Calculated properties

formula & symmetry & system & theory & remark & result & expt. \\
\hline
KLaTi$_{2}$O$_{6}$ & Fm$\bar{3}$m & - & PET-OMAD-S+D3(BJ) (machine-learned potential) & - & volume 11.6 Å³ per atom & - \\
GeSi3O8 & P3 & - & PBE & - & electron effective mass 0.63 electron masses & - \\
ordered InP$_{0.5}$Sb$_{0.5}$ & P$\bar{4}$m2 & - & MACE-MPA-0+D3(BJ) (machine-learned potential) & - & elastic constant C44 26.92 GPa; Poisson's ratio (Hill average) 0.346; Vickers hardness (empirical estimate) 2.786 GPa; longitudinal speed of sound in a polycrystal 3.852 km/s; transverse speed of sound in a polycrystal 1.870 km/s; elastic Debye temperature 201.2 K & - \\
ordered Na$_{0.5}$Li$_{0.5}$VO$_{3}$ & C2/c & -2% equibiaxial strain in (001) & PBEsol & - & lattice constant a 9.807 Å; lattice constant b 9.840 Å; lattice constant c 5.821 Å; density 2.897 g/cm³; mean distance to the nearest neighbour 1.777 Å; shortest distance from V to its first shell of neighbours 1.648 Å & Na0.5Li0.5VO3 (C2/c): a = 10.187, b = 9.074, c = 5.84 Å (on the paper's own axes) \\
Nb$_{2}$HfN$_{3}$ & C2/m & - & r2SCAN & - & volume 11.1 Å³ per atom & - \\
Pt5Pd3Si8 & Pm & -1% uniaxial strain along [001] & PET-OMAD-S (machine-learned potential) & - & volume 14.7 Å³ per atom & - \\
PbS & - & sheet & PET-OMat-S (machine-learned potential) & - & mean in-plane Young's modulus of the sheet 48.58 N/m & - \\
RbPbI$_{2}$Br & P4/mmm & under 2 GPa & r2SCAN & - & computed smallest direct gap 1.184 eV & - \\
ZrGeO4 & P-4m2 & - & PBEsol & doubtful & hole mass (harmonic mean over directions) 1.469 m_e & - \\
1T-hafnium diselenide & - & under biaxial strain of -4.5% in the (0001) plane, other dimensions fixed & PBEsol & - & computed band gap 0.00 eV & HfSe2 (P-3m1): band gap = 1.13 eV (n-type) \\
D022 VNi3 & I4/mmm & -0.5% uniaxial strain along [001] & LDA & - & computed band gap 0.00 eV & - \\
GeSi$_{2}$O$_{6}$ & C2 & - & r2SCAN & - & computed smallest direct gap 5.240 eV & - \\